crystal  symmetry  system  method  remark  result  experiment
BiAsSe2Te  -  sheet  DFT (LDA)  doubtful  electron affinity χ 5.09 eV  -
orthorhombic TaNb3C2N2  Pmm2, no. 25  1 + 1 superlattice  MACE-MPA-0 (machine-learned potential)  -  bulk modulus B 330 GPa  -
C15 YIr2  Fd-3m  -  DFT-PBEsol  -  E_form -0.80 eV per atom  formation enthalpy -178 kJ/mol (give or take 0.029, by direct-synthesis calorimetry)
hexagonal HfWN2  P-6m2, no. 187  -  DFT-r2SCAN  -  D(E) averaged from about 0.4 eV below to about 0.4 eV above E_F 0.306 states/eV per atom  -
InSe (indium(II) selenide)  -  2D sheet, two layers, parallel, Se over Se  PBE+D3(BJ)  -  unit cell dimension a 4.018 angstrom; mean nearest-neighbor separation 2.659 angstrom; vertical height h between the lowest and highest atoms 14.48 angstrom; vertical separation of the two layer centers 9.093 angstrom  -
NbS2 (niobium(IV) sulfide)  -  2D sheet, two layers, parallel, S over Nb  PBE+D3(BJ)  -  D(E) averaged from about 0.2 eV below to about 0.2 eV above E_F 0.582 states/eV per atom; bilayer binding energy 0.499 J/m2  -
tetragonal CaLa  P4/mmm, no. 123  1 + 1 superlattice  DFT-PBEsol  -  out-of-plane (c-axis) ρλ product 16.45 10⁻¹⁶ Ω m²  -
cubic Pt (platinum)  Fm-3m, no. 225  -  DFT-PBEsol  -  unit cell dimension a 3.917 angstrom; theoretical density 21.57 g/cc; mean nearest-neighbor separation 2.769 angstrom; mean separation ⟨d⟩ between platinum and its 12 closest neighbors 2.769 angstrom  a = 3.916 Å (fcc, 293 K), density 21.44 g/cm³ (fcc, 298 K)
TaS2 (tantalum disulphide)  -  2D sheet, two layers, parallel, S over Ta  DFT (LDA)  -  workfunction 6.10 eV  -
monoclinic TaNbSb4  P2/c, no. 13  2 + 2 superlattice  PET-OMAD-S (machine-learned potential)  -  bulk modulus B 105 GPa  -
TaNbN2  Pmm2  2 + 2 superlattice  MACE-MPA-0 (machine-learned potential)  -  E_form -0.99 eV per atom  -
trigonal TiSnS2Te2  P3m1, no. 156  -  DFT (LDA)  -  D(E) averaged from about 0.4 eV below to about 0.4 eV above E_F 0.470 states/eV per atom  -